[PBEsol+D3(BJ)+SOC] hexagonal BaMgPH in No. 186, biaxial ε∥ = -2%, (0001) plane: lowest q = 0 optical phonon frequency ν_opt (minus sign if imaginary) = 70.45 cm^-1
[DFT (PBEsol)] orthorhombic Ti2MoAu in No. 40: shear modulus (VRH average) = 79.57 GPa, VRH-averaged elastic modulus E = 209.1 GPa, νH = 0.314, vL (polycrystal) = 5.357 km/s, isotropic aggregate VS = 2.791 km/s, Debye temperature from elastic constants = 370.6 K
[PBEsol+DMFT] trigonal Hf2TiAu9 in No. 164: largest local d moment surviving at long times in the paramagnet = 1.380 μB, instantaneous d-shell moment (maximum over sites) = 1.997 μB, quasi-particle mass in units of the bare band mass = 1.566
[DFT (PBEsol)] orthorhombic AlBP2 in No. 31, [001] axis strained by +2.4%, remaining dimensions unchanged: calculated direct band gap = 0.600 eV
[BEEF-vdW] L12 CrPt3 in No. 221, biaxial ε∥ = +0.75%, (001) plane: net spin moment = 0.70 Bohr magnetons per atom; vs observed: CrPt3 (Pm-3m): net moment 0.63 μB/atom (from the magnetisation, on an annealed alloy)
[DFT (PBEsol)] cubic ordered RbTa0.75Nb0.25O3 in No. 229: CBM effective mass = 0.39 m_e
[HSE03] ErPdSb in F-43m: maximum local spin moment = 3.020 μB
[DFT (r2SCAN)] trigonal CaCdO2 in No. 152: calculated band gap = 1.99 eV; vs observed: Cd0.5Ca0.5O (alloy, Fm-3m): optical gap 2.83 eV
[SCAN] hexagonal Ca3CuAl3Si2 in No. 189: electronic DOS in a window of about ±0.2 eV centered on the Fermi energy = 0.216 states/eV per atom
[DFT (PBEsol)] orthorhombic Na3VS2Se2 in No. 42: atomic volume = 22.7 Å3/atom
[PET-MAD-S 1.6+D3(BJ) (machine-learned potential)] monoclinic MgPb2I6 in No. 12, under uniaxial strain of +3% in the [010] direction: atomic volume = 40.6 Å3/atom
[r²SCAN+SOC] rhombohedral YAgSeTe in No. 166 (remark: doubtful): CBM effective mass = 0.56 m_e
[r²SCAN+D3(BJ)] rhombohedral Ga4Al3As3Sb4 in No. 160: atomic volume = 26.0 Å3/atom
[hybrid DFT (HSE06)] Cd2Zn3Se5 in R3m, on the lattice of Mg2Zn3Se5: calculated direct band gap = 1.878 eV
[DFT (PBEsol)] MnPd2Pb in Fm-3m: E_f = -0.11 eV per atom
[r²SCANh] rhombohedral ordered Cd0.6Mg0.4Se in No. 160, sheared by +3.6% between the [1-100] and [11-20] axes: calculated direct band gap = 1.967 eV